compound, symmetry, system, experiment, method, result
rhombohedral CdSiAs2, R3m, +1.2% biaxial strain parallel to (0001), "unstrained CdSiAs2 (chalcopyrite, I-42d): density 5.117 g/cm³ (X-ray)", PBEsol, length of lattice vector a 4.146 Å; c-axis lattice parameter 20.05 Å; density 4.847 g/cm3; ⟨d_NN⟩ 2.419 Å; shortest As–neighbor distance in the first coordination shell 2.293 Å; distance from As to its farthest first-shell neighbor 2.656 Å
tetragonal Cr2WTiC2, P4mm, under uniaxial strain of +1.5% in the [110] direction, -, PBEsol, length of lattice vector a 3.041 Å; c-axis lattice parameter 6.979 Å; density 9.255 g/cm3; ⟨d_NN⟩ 1.975 Å; shortest W–neighbor distance in the first coordination shell 2.092 Å; distance from W to its farthest first-shell neighbor 2.168 Å
orthorhombic Co2Mn2N, Cmmm, -, -, PBEsol, length of lattice vector a 5.638 Å; unit-cell edge length b 6.385 Å; c-axis lattice parameter 2.755 Å; density 8.094 g/cm3; ⟨d_NN⟩ 1.881 Å
NbWSe5, Pmn21, at 2.5 GPa, -, PBE, length of lattice vector a 4.690 Å; unit-cell edge length b 5.825 Å; c-axis lattice parameter 15.11 Å; density 5.403 g/cm3; ⟨d_NN⟩ 2.358 Å; avg. NN distance at the Nb site (5 neighbors) 2.508 Å
tetragonal Cu3Sr2O4Br2, I4/mmm, under uniaxial strain of -1% in the [001] direction, "unstrained Cu3Sr2O4Br2 (I4/mmm): a = 5.489, c = 13.306 Å (diffraction)", PBEsol, length of lattice vector a 5.454 Å; c-axis lattice parameter 13.23 Å; density 4.977 g/cm3; ⟨d_NN⟩ 2.271 Å; shortest Sr–neighbor distance in the first coordination shell 2.599 Å; distance from Sr to its farthest first-shell neighbor 2.599 Å
orthorhombic ordered Ta0.5Nb0.5N, Ama2, -0.8% biaxial strain parallel to (100), -, PBE, length of lattice vector a 5.799 Å; unit-cell edge length b 5.864 Å; c-axis lattice parameter 10.16 Å; density 11.61 g/cm3; ⟨d_NN⟩ 2.222 Å; shortest Ta–neighbor distance in the first coordination shell 2.217 Å
trigonal Al3NPAs, P3m1, -, -, PBEsol, length of lattice vector a 3.650 Å; c-axis lattice parameter 9.118 Å; density 3.170 g/cm3; ⟨d_NN⟩ 2.158 Å
monoclinic ordered Ga0.5Al0.5P, P2/m, -, -, PBEsol, length of lattice vector a 6.653 Å; unit-cell edge length b 3.843 Å; c-axis lattice parameter 6.823 Å; density 3.194 g/cm3; ⟨d_NN⟩ 2.295 Å; conventional-cell β 109.0 °
trigonal Cu2Co, P-3m1, 4 GPa, -, PBEsol, length of lattice vector a 2.462 Å; c-axis lattice parameter 6.145 Å; density 9.577 g/cm3; ⟨d_NN⟩ 2.462 Å; avg. NN distance at the Cu site (3 neighbors) 2.462 Å
tetragonal ordered Hf0.5Zr0.25Ti0.25S2, P-42m, 10 GPa, -, LDA, length of lattice vector a 5.934 Å; c-axis lattice parameter 5.977 Å; density 5.936 g/cm3; ⟨d_NN⟩ 2.388 Å; shortest Zr–neighbor distance in the first coordination shell 2.501 Å; distance from Zr to its farthest first-shell neighbor 2.674 Å
Y4HfZrO10, Amm2, -, -, PBE, length of lattice vector a 10.91 Å; unit-cell edge length b 4.117 Å; c-axis lattice parameter 11.23 Å; density 5.170 g/cm3; ⟨d_NN⟩ 2.128 Å; shortest Y–neighbor distance in the first coordination shell 2.191 Å
InGaSe2, R3m, +2% biaxial strain in the (0001) plane, -, PBE+D3(BJ), length of lattice vector a 3.974 Å; c-axis lattice parameter 24.02 Å; density 5.193 g/cm3; ⟨d_NN⟩ 2.588 Å; shortest Se–neighbor distance in the first coordination shell 2.540 Å; distance from Se to its farthest first-shell neighbor 2.647 Å
monoclinic ordered AgCl0.25I0.75, Cm, 0.5 GPa, -, PBEsol, length of lattice vector a 16.29 Å; unit-cell edge length b 4.489 Å; c-axis lattice parameter 7.616 Å; density 5.699 g/cm3; ⟨d_NN⟩ 2.670 Å
orthorhombic ZrTe2, Cmce, -, ZrTe2 (P-3m1): density 6.38 g/cm³, PBE+D3(BJ), length of lattice vector a 3.892 Å; unit-cell edge length b 6.694 Å; c-axis lattice parameter 13.58 Å; density 6.501 g/cm3; ⟨d_NN⟩ 2.888 Å; shortest Zr–X distance (X any atom) 2.888 Å
trigonal Mn2LiNa13O9, P3, -, -, PBE+U, length of lattice vector a 6.695 Å; c-axis lattice parameter 9.340 Å
hexagonal GaSe, P63/mmc, -, "GaSe (hexagonal, P63/mmc): density 5.03 g/cm³", PBE, length of lattice vector a 3.836 Å; c-axis lattice parameter 6.767 Å; density 5.726 g/cm3; ⟨d_NN⟩ 2.787 Å; shortest Ga–neighbor distance in the first coordination shell 2.787 Å; distance from Ga to its farthest first-shell neighbor 2.787 Å
KNaTa2O6, P4/mmm, -, -, PBEsol, length of lattice vector a 3.965 Å; c-axis lattice parameter 7.928 Å; density 6.926 g/cm3; ⟨d_NN⟩ 2.141 Å
tetragonal ordered Hf0.5Ti0.5O2, I41md, -, Hf0.5Ti0.5O2 (Pbcn): density 7.21 g/cm³, PBEsol, length of lattice vector a 6.658 Å; c-axis lattice parameter 6.144 Å; density 7.082 g/cm3; ⟨d_NN⟩ 1.965 Å
SnSi4Ge5, I-4m2, +1% uniaxial strain along [001], -, PBEsol, length of lattice vector a 3.983 Å; c-axis lattice parameter 28.54 Å; density 4.359 g/cm3; ⟨d_NN⟩ 2.432 Å; shortest Ge–neighbor distance in the first coordination shell 2.409 Å; distance from Ge to its farthest first-shell neighbor 2.587 Å
In3Ga5N8, P3m1, -, -, PBE, length of lattice vector a 3.351 Å; c-axis lattice parameter 21.97 Å; density 6.258 g/cm3; ⟨d_NN⟩ 2.007 Å
GeS, -, "sheet, -1.5% uniaxial strain along a shortest lattice vector", -, PBE, length of lattice vector a 3.583 Å; ⟨d_NN⟩ 2.431 Å; vertical distance between the top and bottom atoms 2.584 Å; shortest S–neighbor distance in the first coordination shell 2.431 Å; distance from S to its farthest first-shell neighbor 2.445 Å; transverse in-plane strain ε_trans 2.082 %
rhombohedral RuBiO3, R3c, under uniaxial strain of -4.5% in the [0001] direction, -, PBEsol, length of lattice vector a 5.803 Å; c-axis lattice parameter 11.86 Å; density 10.32 g/cm3; ⟨d_NN⟩ 2.096 Å; shortest O–neighbor distance in the first coordination shell 2.031 Å; distance from O to its farthest first-shell neighbor 2.053 Å
orthorhombic HgGeSe2, Pmn21, +1.2% biaxial strain parallel to (001), -, PBEsol, length of lattice vector a 3.963 Å; unit-cell edge length b 4.615 Å; c-axis lattice parameter 10.46 Å; density 7.486 g/cm3; ⟨d_NN⟩ 2.483 Å; shortest Se–neighbor distance in the first coordination shell 2.413 Å
CuIn2Bi2, I4mm, -, -, PBE+D3(BJ), length of lattice vector a 3.293 Å; c-axis lattice parameter 22.75 Å; density 9.574 g/cm3; ⟨d_NN⟩ 3.048 Å